DFT results

compound	symmetry	system	method	ΔE$_f$ [eV per atom]	experiment
CoFeF6	P21/c	-	r²SCAN+U	-2.38	-
BeLu$_2$O$_4$	P2$_1$	-	DFT-r2SCAN	-3.45	-
Ca2B6O11	P4bm	-	DFT-r2SCAN	-2.72	Ca2B6O11 (phase not stated): formation enthalpy -1290 kcal/mol (single crystal, 298 K)
AgCl$_3$Cs	I4/mmm	-	r²SCAN+rVV10	-1.41	-
ThPtGe	P63mc	-	DFT-r2SCAN	-1.20	-
CaLi$_2$	Fd$\bar{3}$m	-	DFT-r2SCAN	-0.02	CaLi2 (P63/mmc): formation enthalpy -8.099 kJ/mol (solution calorimetry in liquid Al)
In$_2$O$_{12}$TeTi$_3$	P1	-	DFT-r2SCAN	-2.40	-
InMg$_4$SbTe$_4$	R3m	-	DFT-r2SCAN	-0.88	-
GeLaPt$_2$Si	P4/nmm	-	DFT-r2SCAN	-1.12	-
GdPtSn	P$\bar{6}$2m	-	DFT-PBE	-1.07	-
Hg2SO4	P2	no spin	DFT-r2SCAN	-0.98	Hg2SO4 (P2/c): formation enthalpy -741.99 kJ/mol (298 K)
IrPb$_2$	Fm$\bar{3}$m	-	DFT-r2SCAN	0.09	-
bismuth dioxide	C2/c	-	r²SCAN+D4	-1.16	-
bromine monofluoride	Cc	-	r²SCAN+rVV10	-0.47	-
B$_2$NbTa$_2$	P4/mbm	-	DFT-PBE	-0.67	-
Cd$_3$In$_2$S$_6$	P3m1	-	r²SCAN+rVV10	-0.72	-
Os$_3$Pa$_4$U	Im$\bar{3}$m	-	DFT-r2SCAN	-0.13	-
H$_6$K$_2$LiSc	Fm$\bar{3}$m	-	DFT-PBE	-0.29	-
FGaT	P6$_3$/mmc	-	r²SCAN+rVV10	-0.10	-
AlNb$_2$O$_6$	Cmmm	-	r²SCAN+D4	-3.00	-
AuCs$_3$Sn$_4$	Pmmn	-	DFT-r2SCAN	-0.43	-
CsZnSb	P63/mmc	-	DFT-PBE	-0.40	-
InY	P4/mmm	NSP calculation	DFT-r2SCAN	-0.61	-
Cs$_4$Fe$_3$NiO$_8$	P$\bar{4}$	-	DFT-r2SCAN	-1.65	-